Simulation summary

Task: estimate the r²SCAN+U result for Mn3O5 (P-1).
Answer: atomic volume 10.7 Å^3/atom

Q: What does r²SCAN+rVV10 give for Mg(OH)2·H2O (#5)?
A: The atomic volume is 7.7 Å^3/atom.

Task: estimate the r²SCAN+rVV10 result for UMnC2 (#62).
Answer: magnetization M 0.00 μB per atom

Q: What does r²SCAN+rVV10 give for SnCl2 (#26)?
A: The enthalpy of formation is -1.12 eV per atom.
As measured, SnCl2 (Pnma) has a formation enthalpy of -325.1 kJ/mol, or -1.123 eV/atom (298 K, tabulated standard enthalpy of formation).